Simulation summary

Calculations on Zn2InN (R-3m) with DFT (LDA) (remark: doubtful: it includes the strain energy of another functional's geometry) yield a formation energy of 0.1 eV per atom. With PET-OMat-S+D3(BJ) (machine-learned potential), we obtain for CdPbAs2 (I-42d) a shear modulus (Hill average) of 13.11 GPa, a Young's modulus (Hill average) of 35.95 GPa, an elastic constant C11 of 54.38 GPa, an elastic constant C12 of 42.43 GPa, an elastic constant C13 of 41.90 GPa and an elastic constant C33 of 58.04 GPa. Experiment gives MgSc2Se4 (Fd-3m) a band gap of 2.3 eV (powder, optical absorption). Calculations on MgSc2Se4 (R-3m, No. 166) with HSE06+D3 yield a computed smallest direct gap of 2.790 eV. With DFT-r2SCAN, we obtain for K2HgBr4 (C2/m, No. 12) a mean distance from Br to its nearest neighbour of 2.820 Å. Experimentally, GaAs (F-43m) has a band gap of 1.42 eV (300 K, bulk). Calculations on zinc-blende GaAs (F-43m) with DFT-HSE06 yield a computed band gap of 1.4 eV. With DFT-r2SCAN, we obtain for In3AlPAs3 (Pmm2, No. 25) (at 4 GPa) a lowest optical phonon at the zone centre (negative if imaginary) of 43.01 cm⁻¹. With DFT-PBEsol, we obtain for Al7P2As3Sb2 (R3m, No. 160) an elastic Debye temperature of 369.4 K. With HSE06+D3, we obtain for SbSeCl (C2/m, No. 12) (+1% biaxial strain in the (100) plane) a longest distance from Se to its first shell of neighbours of 2.773 Å. Calculations on ScIn2AuO6 (P-1, No. 2) with SCAN+rVV10 yield a formation energy of -2.0 eV per atom. With DFT-HSE06, we obtain for NaSc2BiO6 (R3, No. 146) (remark: without LO-TO splitting) a highest zone-center phonon frequency of 668 cm⁻¹. Calculations on LuCu2In (Fm-3m) (on the lattice of LuAu2In) with DFT-r2SCAN yield an electron-phonon coupling constant λ of 0.642 and an electrons' mean free path at 300 K of 5.398 nm. Calculations on B4P2AsSb (P-4m2, No. 115) with DFT-HSE06 yield a volume of 13 Å³ per atom. With DFT-HSE06, we obtain for C7Si (R3m, No. 160) a formation energy of 0.4 eV per atom. Calculations on CaYCu2Ge2 (P-3m1) with PET-OMat-S (machine-learned potential) yield a shear modulus (Hill average) of 39.43 GPa, a Young's modulus (Hill average) of 98.66 GPa, an elastic constant C11 of 150.7 GPa, an elastic constant C12 of 45.22 GPa, an elastic constant C13 of 46.98 GPa and an elastic constant C33 of 65.18 GPa. With r2SCAN+rVV10, we obtain for ordered Sn0.5Si0.125Ge0.375 (R3m, No. 160) a formation energy of 0.1 eV per atom. Calculations on ZnIn2SnO6 (R3) (+2.4% uniaxial strain along [0001]) with DFT-r2SCAN yield a volume of 12 Å³ per atom. With DFT-PBEsol, we obtain for K4HClBr2 (P2/m, No. 10) (+0.75% biaxial strain in the (001) plane) an energy relative to the unstrained cell of 0.260 meV/atom and a mean in-plane stress, positive in tension of 0.177 GPa. With BEEF-vdW, we obtain for TiVTa2O8 (Imm2, No. 44) a formation energy of -2.8 eV per atom. With DFT (LDA), we obtain for CuAu2Zn (P4mm, No. 99) (remark: doubtful: it includes the strain energy of another functional's geometry) a formation energy of -0.1 eV per atom. Calculations on SrCO3 (R3m, No. 160) (-2.25% biaxial strain in the (11-20) plane) with DD-r2SCANH yield a computed band gap of 8.3 eV. Calculations on Cd3Zn3S2Te4 (Cm) (+1.5% biaxial strain in the (001) plane) with DFT-PBEsol yield an energy relative to the unstrained cell of 3.465 meV/atom and a mean in-plane stress, positive in tension of 1.311 GPa. Calculations on CsRb3TeHI (Imm2, No. 44) with PBEsol+D3 yield a volume of 40 Å³ per atom. With DFT-HSE06, we obtain for InHOSe (P2_1/m, No. 11) (on the lattice of LuHOSe) a computed smallest direct gap of 0.647 eV. With mBJ, we obtain for CaHg2ZnS4 (P3m1, No. 156) a computed band gap of 1.6 eV. With DFT-PBEsol, we obtain for LiCdGaTe3 (Cm, No. 8) a mean distance from the Li site to its 4 nearest neighbours of 2.699 Å. Calculations on In2Ga3P3O3 (Pmm2, No. 25) with DFT-r2SCAN yield a volume of 21 Å³ per atom. Calculations on Rb3CuI2 (Immm, No. 71) (on the lattice of Rb3AuI2) with HSE03 yield a computed smallest direct gap of 2.562 eV. With MACE-MPA-0 (machine-learned potential), we obtain for La2MnCoSi6 (Amm2, No. 38) a volume of 17 Å³ per atom. Calculations on B4N3P (Pm, No. 6) with DFT-r2SCAN yield a volume of 7 Å³ per atom. Experimentally, Nb2O5 (orthorhombic T-phase, Pbam) has a band gap of 3.42 eV (powder, UV-vis spectroscopy). Calculations on R-Nb2O5 with M06-HF yield a computed smallest direct gap of 11.62 eV. With DFT (LDA), we obtain for Sc4Zr2In2ON (I4/mmm) a volume of 17 Å³ per atom. Calculations on Li3Cu (Pmm2, No. 25) with DFT-PBEsol (remark: doubtful: two programs disagree under PBEsol) yield a volume of 15 Å³ per atom.